Simulation summary

Mn1 N1 [Cm]
functional: r²SCAN
mean atomic volume: 9.4 A^3/atom

TaZnGa2 [Cmmm], (111) surface
functional: r²SCAN
surface energy: 1.46 J/m²

(110) Ba31 Ca1 N32 Si1 Ti7 surface [P1]
functional: r²SCAN
surface energy: 0.56 J/m²

Hf9 Si10 V11 [P4], dilute Cu impurity
functional: r²SCAN
enthalpy of dissolution per Cu atom: 1.17 eV
enthalpy of dissolution per Cu atom at saturation: 1.17 eV
volume change per Cu solute atom: -0.4 Å³
enthalpy of solution at saturation relative to that from the pure element: 0.00 eV

MgBe3Te4 [I-42m]
functional: r²SCAN
B0: 53 GPa

K1 Mg4 P3 [P4/mmm]
functional: HSE
calculated band gap: 1.87 eV

Zn8Be8Ge15RuN32 [P-4]
functional: B3LYP
formation energy: -0.33 eV/atom

CsK2Sb [Fm-3m], (111) surface
functional: band alignment in G0W0 (on r²SCAN's bands)
quasiparticle ionisation energy (IE) from G_0W_0: 2.60 eV
G0W0 electron affinity: 0.37 eV
experimental value: CsK2Sb (Fm-3m): ionisation energy = 2.1 eV (film); CsK2Sb (cubic, Fm-3m): electron affinity = 1.1 eV (p-type photocathode)

(110) Ni1 P1 surface [Cmcm]
functional: the study of adsorption in HSE06+D4 (starting from r²SCAN's structures)
adsorption energy of hydrogen from HSE06 with the D4 dispersion correction: -0.72 eV
adsorption energy of sulfur from HSE06 with the D4 dispersion correction: -0.64 eV
ΔE_H* − ΔE_S* at the HSE06-D4 level: -0.08 eV

Rb2SnSi3O9 [P63/m]
functional: r²SCAN
shear modulus of elasticity: 50 GPa
modulus of elasticity in tension: 124 GPa

HfN [P63/mmc], no spin
functional: r²SCAN
formation energy: -1.82 eV/atom
experimental value: HfN (cubic, Fm-3m): formation enthalpy = -88.24 kcal/mol, or -1.913 eV/atom

(010) Ga1 Li2 O8 Rh1 Ti2 surface [P212121]
functional: the study of adsorption in HSE06 (starting from r²SCAN's structures)
CO adsorption energy (HSE06): -1.64 eV
NH3 adsorption energy (HSE06): -1.51 eV
adsorption energy of CO relative to that of NH3 at the HSE06 level: -0.14 eV

Mg2Cr8Pd9Pt4Cu [P4/mmm]
functional: r²SCANh
density: 10.71 g/cm3
energy relative to competing phases: 4 meV/atom

Ag3 F1 S1 [R3c]
functional: r²SCAN
mean atomic volume: 18.4 A^3/atom

(0001) H1 N2 Th2 surface [P-3m1]
functional: r²SCAN
work function: 3.06 eV

As1 Nd3 Se3 [R3c]
functional: a search for surface states (r²SCAN+rVV10)
remark: may differ on a face or cut of like energy; 4f levels left out
calculated combined extension of occupied and unoccupied surface states into the gap: 0.01 eV
calculated intrusion of filled surface bands into the bulk gap: 0.01 eV
calculated band gap narrowing due to unoccupied surface states: 0.00 eV

Al3 Cu1 Ni2 [P-3m1]
functional: r²SCAN
calculated band gap: 0.00 eV

Ga1 S4 Y4 Zr1 [I4/m]
functional: GGA-PBEsol
shear modulus of elasticity: 53 GPa
modulus of elasticity in tension: 135 GPa

Zn7Ga2 [P-31m]
functional: r²SCAN
mean atomic volume: 15.1 A^3/atom

S2 Tl1 Y1 [R-3m]
functional: HSE06+D3
magnetic moment per atom: 0.00 μB per atom

Te4S5 [C2]
functional: r²SCAN+rVV10
shear modulus of elasticity: 11 GPa
modulus of elasticity in tension: 27 GPa

FeO [C2/m]
functional: HSE
calculated band gap: 1.72 eV

Co4 Fe3 Pd9 Ta2 [P4/mmm], neutral missing Co atom (VCo), Co-rich
functional: r²SCAN
formation energy: 2.02 eV

(10-1) O12 V2 Y5 surface [P-1]
functional: r²SCAN+U
surface energy: 0.98 J/m²

(001) Al1 Bi2 O2 Ti7 surface [I4/mmm]
functional: r²SCAN
surface energy: 0.46 J/m²

(0001) N6 Pd8 Zr9 surface [R32]
functional: learned potential, on a structure that it relaxed and DFT didn't
MLIP adsorption energy of H (MLIP-relaxed structure, no DFT relaxation): -0.19 eV
E_ads of OH (MLIP energy and geometry, no DFT relaxation): 0.87 eV
machine-learning force field (MLFF) ΔE_ads(H) − ΔE_ads(OH) after MLFF relaxation with no DFT refinement: -1.06 eV

Al2 Cl1 I2 P1 [I-42d]
functional: r²SCAN
magnetic moment per atom: 0.00 μB per atom

O3 Sb1 Tl1 [R-3]
functional: HSE
calculated band gap: 3.22 eV

Ba2 O7 U2 [Fd-3m]
functional: r²SCAN
formation energy: -3.48 eV/atom
experimental value: Ba2 O7 U2 (phase not stated): formation enthalpy = -3740 kJ/mol (298.15 K, solution calorimetry)

Li47 N1 O23 Tc1 [Pm]
functional: PBE0
remark: the magnetic order is undecided
magnetic moment per atom: 0.07 μB per atom

Be3ReO3N2H [Pm]
functional: HSE
calculated Eg (direct): 2.80 eV

Cu16 Gd7 O32 Ti1 [P1]
functional: r²SCAN+U
shear modulus of elasticity: 66 GPa
modulus of elasticity in tension: 175 GPa